Calculated properties

crystal, symmetry, theory, volume per atom [Å³ per atom], lab value
Si3As4, I-42m, r2SCAN+rVV10, 21.6, -
Ho10Tl3Bi3, P-62m, r2SCAN+rVV10, 27.9, -
C1 Si1 V3, "Cmcm, orthorhombic", DFT (r2SCAN), 11.4, -
Zn3V2O8, Cmce, DFT (r2SCAN), 11.1, -
F19 Fe10 O1, "Amm2, orthorhombic", r2SCAN+U, 12.1, -
Pb5Bi2Te8, P-3m1, r2SCAN+rVV10, 34.4, -
Gd3Ga5O12, Ia-3d, DFT (r2SCAN), 11.8, volume 11.87 Å³/atom (diffraction)
FGT, "P63/mmc, hexagonal", DFT (r2SCAN), 20.2, -
Be1 Te4 Zn3, "P-43m, cubic", HSEsol, 26.4, -
potassium metavanadate, "Pbcm, orthorhombic", r2SCAN+U, 15.7, volume 15.87 Å³/atom (diffraction)
Sr2PtAs2, Immm, DFT (r2SCAN), 24.9, -
B2 lithium aluminide, -, DFT (r2SCAN), 15.3, -
CaMgCu10, Pmmm, DFT (r2SCAN), 14.1, -
O8 Sr2 Ti3, "Cmmm, orthorhombic", r2SCAN+U, 11.7, -
CsHoZnTe3, Cmcm, DFT (r2SCAN), 36.6, "volume 35.31 Å³/atom (153 K, diffraction)"
melilite-type Na2LiBe2F7, -, DFT (r2SCAN), 11.3, volume 11.63 Å³/atom (diffraction)